DFT results

Compound, Space group, System, Functional, Remark, Result, expt.
Sr3Y2O6, I4/mmm, same cell size and shape as Sr3Sc2O6, HISS+SOC, -, calculated lowest direct bandgap 5.484 eV, -
Mg2Sc2MoWO8, C2/m, uniaxial strain ∥ [010]: +1.5%, HSE06, not the ground state, calculated lowest direct bandgap 1.894 eV; applied uniaxial stress (σ > 0 for tension) 3.283 GPa, -
pyrite-type SiN2, -, uniaxial strain ∥ [110]: +1.5%, HSE06, -, calculated lowest direct bandgap 7.133 eV, -
chalcopyrite MgSiP2, I-42d, pressure: 0.5 GPa, GLLB-SC, -, calculated lowest direct bandgap 2.440 eV, MgSiP2 (I-42d) at ambient pressure: band gap = 2.2 eV
SnB2TiO6, R-3, -, WC, -, calculated lowest direct bandgap 2.022 eV, -
PbZnS2, Pmn21, -, HSEsol, -, calculated lowest direct bandgap 1.665 eV, -
Cs2H2FI3, Fmm2, -, rSCAN, -, calculated lowest direct bandgap 3.990 eV, -
ordered Si0.5Ge0.3Sn0.2, R3m, -, HSE06, doubtful, calculated lowest direct bandgap 0.240 eV, -
ordered ZnS0.5Se0.5, R3m, +2% biaxial (0001) strain at constant perpendicular cell length, PBEsol, -, calculated lowest direct bandgap 1.319 eV, -
ordered GeS1.5Se0.5, Pm, +2% biaxial (100) strain at constant perpendicular cell length, B1WC, -, calculated lowest direct bandgap 1.280 eV, -
ZnO, P63mc, -, GW (G₀W₀@r2SCAN), -, calculated lowest direct bandgap 2.209 eV, "ZnO (adamantine, P63mc): band gap = 3.3 eV (300 K)"
HfAuIn, F-43m, (001) plane strained biaxially by +1%, MS2, -, calculated lowest direct bandgap 0.730 eV, -
RbCd4P2Sb, R-3m, -, HSE06, -, calculated lowest direct bandgap 0.287 eV, -
rocksaline MgMoN2, -, applied [0001]–[11-20] shear of +6.75%, PBE0-1/3, -, calculated lowest direct bandgap 3.436 eV, -
CsLaTe2, R3m, uniaxial strain ∥ [11-20]: -1.2%, DSH, -, calculated lowest direct bandgap 3.266 eV, -
Br2ICl, C2/m, +1.5% biaxial strain in the (001) plane, HSE06+D3, -, calculated lowest direct bandgap 2.295 eV; strain energy 0.601 meV per atom; mean in-plane stress (negative in compression) 0.191 GPa, -
α-BeSO4, -, pressure: 1.5 GPa, PBE0@PBE, -, calculated lowest direct bandgap 10.25 eV, -
Zn6SeSTe4, I222, (010) plane strained biaxially by -2.4%, RS-DDH, -, calculated lowest direct bandgap 1.004 eV, -
VPtAl, F-43m, -, r2SCAN, -, calculated lowest direct bandgap 0.299 eV, -
B4PAsSb2, Pmm2, pressure: 3 GPa, PBEsol, doubtful: the gap is so narrow that the bands may be crossed or inverted, calculated lowest direct bandgap 0.147 eV, -
SnHg6S3Te4, Cm, -, HSE06, -, calculated lowest direct bandgap 1.120 eV, -
LiNaMoSe4, I-4, -, r2SCAN50, -, calculated lowest direct bandgap 4.371 eV, -
Sr3PbO4, Amm2, -, LDA, -, calculated lowest direct bandgap 1.894 eV, -
LiMgHgBi, F-43m, -, HSE06, doubtful: the gap is so narrow that the bands may be crossed or inverted, calculated lowest direct bandgap 0.138 eV, -